DFT results

Ba3Pt4As4 [Immm] by r²SCAN => volume 23.9 Å³ per atom
CaMg4Zn2 [Cmmm] by r2SCAN+rVV10 => elongation of the equilibrium shape 1.03, flatness of the equilibrium shape 1.02, mean surface energy of the equilibrium shape 0.853 J/m², formation energy of a 5 nm particle 0.036 eV per atom, sphericity of the equilibrium shape 0.93
bixbyite indium(III) oxide, oxygen self-interstitial by r2SCAN, against HSE06's band edges => defect's donor level, below the conduction-band bottom 1.60 eV, defect's acceptor level, above the valence-band top 2.37 eV, defect's deepest level, from the nearer band edge 1.00 eV
Cs2MgF4 [I4/mmm] by r2SCAN+rVV10 => volume 17.9 Å³ per atom
Zn2Mo3O8 [P6_3mc], zinc-site copper by the study of a defect (r2SCAN, against HSE06's band edges) => defect's formation energy in mid-gap, under the growth that favours it 0.75 eV
Ca2PI [R-3m] by HSE06 with spin-orbit coupling where it matters, averaged at 300 K, over all directions => mean hole mass in HSE06 1.77 mₑ
zinc blende germanium carbide by HSE => calculated least direct gap 4.54 eV
PtIrO4 [Cmmm] by r²SCAN (remark: the magnetic order is undecided) => magnetic moment 0.00 μB per atom
Y6Pd2Zn [Immm] by r²SCAN => formation energy -0.49 eV per atom
La11V4O26 [P-1] by r2SCAN+U (remark: the magnetic order is undecided) => largest atomic moment 0.38 μB, magnetisation 0.02 T, size of the spin polarisation at Fermi level 100 %, lead of parallel spins over the best other order 0.0 meV per magnetic atom
Sr2Bi2O5 [P2_1/m] by HSE => magnetic moment 0.00 μB per atom
K2Te5 [C2/m] by r²SCAN => formation energy -0.63 eV per atom
Ru3Ge [P4/mmm], elements: metals by GGA-PBEsol => energy of the cheapest swap of two unlike atoms -0.36 eV
InB3O6 [C2] by r²SCAN => energy of a vacancy of O in a face 4.36 eV
Zn3Ta2O8 [C2/c] by HSE => calculated least direct gap 5.46 eV; vs expt.: band gap 4.5 eV (powder, UV-Vis diffuse reflectance)
copper zinc silicon selenide [I-42m] by the study of doping limits (r2SCAN+rVV10, against HSE06's band edges) => n-type doping limit below the conduction-band bottom 0.98 eV, p-type doping limit above the valence-band top 0.07 eV
ordered Mg0.6Hg0.4Te [I-4m2] by HSE06 with spin-orbit coupling where it matters, at 300 K => density-of-states mass of the holes in HSE06 0.67 mₑ
InSbS3 [Cmc2_1] by DD-RSH-CAM with spin-orbit coupling => calculated excess of the least direct gap over the band gap by DD-RSH-CAM 0.66 eV
TiTa4Re11 [Pm-3m] by r²SCAN => volume 15.5 Å³ per atom
hexagonal cadmium telluride by r2SCAN+rVV10 => shear modulus 13 GPa, Young's modulus 36 GPa; vs expt.: CdTe (F-43m): shear modulus 14 GPa (polycrystal, 298 K), Young's modulus 37.3 GPa
Bi2Al4O9 [Pbam], Pd on Al's site by r2SCAN, against HSE06's band edges => defect's donor level, below the conduction-band bottom 1.79 eV, defect's acceptor level, above the valence-band top 2.81 eV, defect's deepest level, from the nearer band edge 1.79 eV
In24RhAs7Se24 [Cm] by r2SCAN+rVV10 => formation energy -0.53 eV per atom
La11Ga20SbO48 [F222] by HSE => volume 12.6 Å³ per atom
CaNi3 [R-3m] by r²SCAN => calculated band gap 0.00 eV; vs expt.: band gap 0 eV (a metal, no gap)